First-principles data

Compound & Space group & Case & Functional & Remark & Highest Γ-point phonon frequency [cm^-1] & lab value \\
\hline
tetragonal LaYAl$_2$O$_6$ & P4/mmm, #123 & - & r²SCAN & without LO-TO splitting & 803 & - \\
monoclinic CoPt$_2$NiSi$_4$ & Pm, #6 & - & SevenNet-l3i5 (machine-learned potential) & without LO-TO splitting & 361 & - \\
PbSiAs2 & R3m & +0.75% biaxial strain in the (0001) plane & PBE+D3(BJ) & without LO-TO splitting & 429 & - \\
Mg4SnGe & P4/mmm & - & GGA-PBE & without LO-TO splitting & 314 & - \\
Hg4SSeTe2 & P3m1 & - & MACE-MPA-0 (machine-learned potential) & without LO-TO splitting & 219 & - \\
rhombohedral GaAlAsSb & R3m, #160 & +1% (0001) biaxial strain & PET-MAD-S 1.6+D3(BJ) (machine-learned potential) & without LO-TO splitting & 333 & - \\
rhombohedral HfZrC$_2$ & R$\bar{3}$m, #166 & +2% (0001) biaxial strain & r²SCAN & without LO-TO splitting & 667 & - \\
tetragonal Nb$_3$V$_2$N$_5$ & I4/mmm, #139 & - & PET-OMat-S (machine-learned potential) & without LO-TO splitting & 559 & - \\
MgGeO3 & R32 & at 2 GPa & GGA-PBE & without LO-TO splitting & 692 & MgGeO3 (R-3) at ambient pressure: highest zone-centre phonon 719 cm⁻¹ (powder, 293 K, Raman spectroscopy) \\
orthorhombic LaZrNO$_2$ & Pmma, #51 & - & MACE-MPA-0+D3(BJ) (machine-learned potential) & without LO-TO splitting & 897 & - \\
tetragonal Li$_2$HfCoP$_2$ & P$\bar{4}$m2, #115 & - & PET-OMat-S (machine-learned potential) & without LO-TO splitting & 358 & - \\
FeS (iron(II) sulfide) & - & nanosheet & r²SCAN & without LO-TO splitting & 424 & - \\
Mg3Sn2O5 & I4/mmm & - & SevenNet-l3i5 (machine-learned potential) & doubtful: it relaxed to a cell whose proportions differ from the given one's by over 8%; without LO-TO splitting & 528 & - \\
orthorhombic CaCdAsI & Pmm2, #25 & using the CaMgAsI cell parameters & GGA-PBE & without LO-TO splitting & 241 & - \\
CdHgCa2S4 & P3m1 & - & GGA-PBE & without LO-TO splitting & 313 & - \\
t-hafnium oxide & - & at a pressure of 8 GPa & r²SCAN & without LO-TO splitting & 697 & HfO2 (monoclinic, P21/c) at ambient pressure: highest zone-centre phonon 774 cm⁻¹ (highest Raman-active mode, Raman spectroscopy) \\